{"compound": "CsKCdO₂", "space_group": "#12", "method": "r2SCAN", "remark": "without LO-TO splitting", "highest-frequency Γ mode without LO–TO splitting [cm^-1]": 439}
{"compound": "Ge13C", "space_group": "I-4m2", "method": "PET-OMAD-S (machine-learned potential)", "remark": "without LO-TO splitting", "highest-frequency Γ mode without LO–TO splitting [cm^-1]": 474}
{"compound": "ordered Sr₀.₂₅Ca₀.₇₅S", "space_group": "#65", "method": "MACE-MPA-0 (machine-learned potential)", "remark": "without LO-TO splitting", "highest-frequency Γ mode without LO–TO splitting [cm^-1]": 255}
{"compound": "La₂Zn₂PSbO₂", "space_group": "#99", "system": "uniaxial strain ε = -1.5% along [100]", "method": "PET-OMAD-S (machine-learned potential)", "remark": "without LO-TO splitting", "highest-frequency Γ mode without LO–TO splitting [cm^-1]": 377}
{"compound": "RaMg2S2O", "space_group": "Immm", "method": "PBEsol", "remark": "without LO-TO splitting", "highest-frequency Γ mode without LO–TO splitting [cm^-1]": 673}
{"compound": "alpha-Bi₂Se₃", "system": "uniaxial [112̄0] strain of +2.4%, laterally clamped", "experiment": "unstrained Bi2Se3 (rhombohedral alpha, R-3m): highest zone-centre phonon = 172 cm⁻¹ (single crystal, Raman spectroscopy)", "method": "rVV10", "remark": "without LO-TO splitting", "highest-frequency Γ mode without LO–TO splitting [cm^-1]": 164}
{"compound": "In₃GaP₃As", "space_group": "#8", "method": "MACE-MPA-0 (machine-learned potential)", "remark": "without LO-TO splitting", "highest-frequency Γ mode without LO–TO splitting [cm^-1]": 327}
{"compound": "LiSrZnF₆", "space_group": "#149", "system": "+1.5% (0001) biaxial strain, out-of-plane dimension fixed", "method": "PBEsol", "remark": "without LO-TO splitting", "highest-frequency Γ mode without LO–TO splitting [cm^-1]": 439}
{"compound": "Ba2LuNbO6", "space_group": "Fm-3m", "method": "MACE-MPA-0+D3(BJ) (machine-learned potential)", "remark": "without LO-TO splitting", "highest-frequency Γ mode without LO–TO splitting [cm^-1]": 797}
{"compound": "Sc2HfCu", "space_group": "P4/mmm", "system": "+0.5% uniaxial strain along [001]", "method": "MACE-MPA-0 (machine-learned potential)", "remark": "without LO-TO splitting", "highest-frequency Γ mode without LO–TO splitting [cm^-1]": 170}
{"compound": "Sr₂IrNi", "space_group": "#160", "method": "r2SCAN+D3(BJ)", "remark": "without LO-TO splitting", "highest-frequency Γ mode without LO–TO splitting [cm^-1]": 182}
{"compound": "Be₂Hg₄TeSe₅", "space_group": "#8", "method": "PET-OMAD-S+D3(BJ) (machine-learned potential)", "remark": "without LO-TO splitting", "highest-frequency Γ mode without LO–TO splitting [cm^-1]": 515}